Volume, by material and method

C16H24Cl4N2Pd (C2). In the lab it is 11.40 Å³/atom (296 K, diffraction). Calculations give 10.58 Å³/atom with r2SCAN+rVV10.

LaMgTl (P-62m). Experiment gives 28.07 Å³/atom (diffraction). Calculations give 27.64 Å³/atom with PBEsol, 27.33 Å³/atom with PET-OMAD-S (machine-learned potential) and 28.65 Å³/atom with r2SCAN.

cubic SiP2. In the lab it is 15.28 Å³/atom (diffraction). Calculations give 15.38 Å³/atom with PBEsol, 15.64 Å³/atom with r2SCAN and 15.79 Å³/atom with PBE.

C28H15N5 (P-1). In the lab it is 10.91 Å³/atom (293 K, diffraction). Calculations give 10.21 Å³/atom with rVV10.

langbeinite-type Rb2Cd2(SO4)3. Experiment gives 14.76 Å³/atom (293 K, diffraction). Calculations give 14.81 Å³/atom with r2SCAN.

LiCrSi2O6 (C2/c). Experiment gives 10.15 Å³/atom (335 K, diffraction). Calculations give 10.19 Å³/atom with r2SCAN, 10.21 Å³/atom with HSE06 and 10.5 Å³/atom with PBE.

monoclinic vaterite (CaCO3) (C2/c). Measurements give 12.03 Å³/atom (diffraction). Calculations give 12.51 Å³/atom with r2SCAN.

As2Se3 (P21/c). Experiment gives 25.62 Å³/atom (diffraction). Calculations give 25.63 Å³/atom with MACE-MPA-0+D3(BJ) (machine-learned potential), 23.35 Å³/atom with SevenNet-0+D3(BJ) (machine-learned potential) and 26.15 Å³/atom with PET-MAD-S 1.6+D3(BJ) (machine-learned potential).

LiPtAl2 (Fm-3m). Experiment gives 13.44 Å³/atom (diffraction). Calculations give 14.11 Å³/atom with PBE, 13.75 Å³/atom with PBEsol and 13.48 Å³/atom with LDA.

Ba2BiSbO6 (C2/m). Experiment gives 15.54 Å³/atom (diffraction). Calculations give 15.62 Å³/atom with HSE06, 15.72 Å³/atom with r2SCAN and 16.14 Å³/atom with PBE.

C2H4O (P21/c). Measurements give 8.99 Å³/atom (100 K, diffraction). Calculations give 8.2 Å³/atom with r2SCAN+rVV10.

27R-SiC. Measurements give 10.34 Å³/atom (27-layer polytype, diffraction). Calculations give 10.33 Å³/atom with PBEsol, 10.28 Å³/atom with HSE06 and 10.33 Å³/atom with r2SCAN.